Computed values

Task: estimate the optB88-vdW result for beta-CrPO₄ (No. 63) (spins alternating (010) planes).
Answer: largest spin moment on one atom 2.753 μB
As measured, CrPO4 (Cmcm) has an ordered moment of 2.55 μB (for Cr, give or take 0.1, at 5 K, by neutron diffraction, on a powder).